[r2SCAN] MoPt2 (Immm), axes a < b < c (remark: the lattice has imaginary phonons at 295 K in one or more functionals): lattice constant a = 2.760 Å, lattice constant b = 3.954 Å, lattice constant c = 8.308 Å; vs measured: a = 2.765, b = 3.938, c = 8.296 Å (diffraction, on the paper's own axes)
[HSE06-D3(BJ)//r²SCAN+rVV10] α-cristobalite SiO2(101) with 4.9 Q3 silanols (single Si-OH) per nm², reaction O-SiCl3* + NH3 → O-SiCl2(NH2)* + HCl (co-reactant's ligand exchange; following O-H* + SiCl4 → O-SiCl3* + HCl; the grafted Si is bonded to one O of the surface), surface cell area 1.63 nm² (remark: r2SCAN+rVV10 missed its lab check on barriers): activation barrier (from the adsorbed state) = 0.60 eV, transition-state energy (relative to the separated reactants) = -0.11 eV, reverse barrier (from the adsorbed state) = 0.60 eV, overall barrier (largest rise from any state to a later one, desorption included) = 0.76 eV